Computed values

rhombohedral CdPbTe₂ [R3̄m, no. 166] | GGA-PBE | average DOS within approximately ±0.2 eV of the Fermi level: 0.118 states/eV per atom
CrFe4 [C2/m] | GGA-PBEsol | magnetic moment: 1.62 μB/atom
trigonal NbSi₃C₂Ge₂ [P3m1, no. 156] | r²SCAN | average DOS within approximately ±0.2 eV of the Fermi level: 0.350 states/eV per atom
RbCl [Pm-3m], +0.5% biaxial strain in the (110) plane | GGA-PBE | cell volume per atom: 32.4 A^3/atom [measured: unstrained RbCl (Fm-3m): volume = 35.60 Å³/atom (diffraction)]